First-principles data

ZnSnO3 (#155), under 7.5 GPa / GGA-PBE / calculated energy band gap: 1.39 eV [measured: ZnSnO3 (phase not stated): band gap 3.5 eV (1e+20 carriers per cm³)]
Hf3ZrO8 (#111), (001) plane strained biaxially by -3.6%, remaining dimensions unchanged / r²SCAN / calculated energy band gap: 5.06 eV
Ga4PAs3 (I-42m) / GW (G0W0 from PBE) / calculated energy band gap: 1.26 eV [measured: Ga4PAs3 (alloy, F-43m): band gap 1.72 eV (film, photoluminescence)]
HfZrO4 (Pmn21), at 20 GPa / GGA-PBE / calculated energy band gap: 4.01 eV
Pb2ZrSnO6 (#25) / HSE / calculated energy band gap: 3.86 eV
Ta2O5 (#65) / GW (G0W0 from PBE) / calculated energy band gap: 3.40 eV [measured: Ta2O5 (phase not stated): band gap 4.2 eV (300 K)]
Bi3AsO7 (#2) / GGA-PBE / calculated energy band gap: 2.06 eV
Sr2ZrMoO6 (#123) / GGA-PBEsol / calculated energy band gap: 0.00 eV
MgTiO3 (#221) / HSE / calculated energy band gap: 2.98 eV [measured: MgTiO3 (geikielite, R-3): band gap 3.7 eV]
TaNb2P3 (#156) / GGA-PBE / calculated energy band gap: 0.00 eV
KNaSe (#129), same cell size and shape as NaAgSe / PBEsol0 / calculated energy band gap: 4.51 eV
Cu3Ti4O12 (#204), same cell size and shape as Cu3Sn4O12 / WC / calculated energy band gap: 0.00 eV
InGaAlP3 (#156) / HSEsol / calculated energy band gap: 1.95 eV
Ga7AlP6Sb2 (#6), biaxially strained by -3% in the (001) plane / WC (remark: doubtful: so small a gap may close between the k-points) / calculated energy band gap: 0.02 eV
KLaTiO4 (I4mm) / HSEsol / calculated energy band gap: 3.44 eV [measured: KLaTiO4 (P4/nmm): band gap 4.09 eV (powder)]
HfS3, sheet, +1.6% biaxial strain in its plane / HSE / calculated energy band gap: 2.07 eV
tetragonal PbTiO3 (P4mm) / GW (G0W0 from PBE) / calculated energy band gap: 3.58 eV
InAl3SbAs3 (#8) / GW (G0W0 from PBE) / calculated energy band gap: 1.51 eV
NbWO5 (#26) / HSE / calculated energy band gap: 0.00 eV
GeSSe, nanosheet, same cell size and shape as SnSSe / HSE / calculated energy band gap: 0.93 eV
Pb2BiTaO6 (#148), [11-20] axis strained by +2%, remaining dimensions unchanged / HSE06@PBE / calculated energy band gap: 2.90 eV
Ba2ZrTiO6 (#99), uniaxial strain ∥ [100]: +2% / GW (G0W0 from PBE) / calculated energy band gap: 4.02 eV [measured: unstrained Ba2ZrTiO6 (alloy, Pm-3m): band gap 3.3 eV (diffuse reflectance)]
Mg3Al2N4 (#15), uniaxial strain ∥ [001]: -1.5% / vdW-DF / calculated energy band gap: 2.97 eV
Zn3S2Se (#156), under 6 GPa / GW (G0W0 from PBE) / calculated energy band gap: 2.73 eV